DFT results

Formula	Space group	Case	Functional	Remark	Result	experiment
WZ AlAs	-	-	HSE06	-	computed band-gap energy 2.4 eV	AlAs (F-43m): band gap = 2.16 eV
Er2NiH6	I4/mmm	-	r²SCAN	-	heat of formation -0.6 eV/atom	-
Be3Ni5GeSi	R3m, No. 160	-	r²SCAN	-	ρ 7.07 g cm⁻³; crystal binding energy relative to isolated atoms 4.73 eV/atom; total density of states (TDOS) at E_F 0.457 per eV per atom	-
ordered PbTe0.5S0.5	Pmn21, No. 31	-	r²SCAN	-	atomic volume 32 Å³/atom	-
MgLi3SbO5	P-1, No. 2	-	r²SCAN	-	computed min. direct gap 4.47 eV	-
Ga3CuZr2	Cm, No. 8	-	r²SCAN	-	bulk modulus B 128 GPa	-
Cs2Sc(HPO3)2F	P-3m1	-	r²SCAN	without LO-TO splitting	highest phonon wavenumber at q = 0 (without LO–TO splitting) 2344 cm⁻¹	-
AlFeMnTi	F-43m, No. 216	-	r²SCAN	-	computed band-gap energy 0.0 eV	-
AlBe6CuLi	R3m, No. 160	-	r²SCAN	-	ρ_ph(300 K) along the best-conducting direction (r2SCAN, SOC-corrected where applicable) 14.96 μΩ cm	-
K2Se3	Aea2, No. 41	-	r²SCAN	-	optical dielectric constant calculated with r2SCAN 5.34	-
Cu2BiBS4	P3121, No. 152	(10-10)-oriented surface	r²SCAN	-	surface energy σ 0.3 J/m^2	-
β-V2O5	P21/m	-	HSE06, without spin-orbit coupling	-	computed photodiode band gap 2.89 eV	-
WSiC2	P63/mmc, No. 194	-	r²SCAN	-	G 286 GPa; Young's modulus of elasticity 669 GPa	-
AlGaZnSiAs4	I-4, No. 82	-	HSEsol	-	computed band-gap energy 1.8 eV	-
Cd2TaNbO6	P3	-	HSE06	-	total magnetic moment per atom 0.0 Bohr magnetons per atom	-
SnScTe	P4/nmm, No. 129	(110)-oriented surface	r²SCAN	-	vacuum work function 4.3 eV	-